First-principles data

Within PBEsol, magnesium aluminate spinel (biaxial ε_∥ = -1%, (110) plane) (remark: without LO-TO splitting) is found to have a highest zone-center phonon frequency of 758 cm⁻¹. As measured, unstrained MgAl2O4 (cubic spinel, Fd-3m) has a highest zone-centre phonon of 768 cm⁻¹ (single crystal, confocal Raman).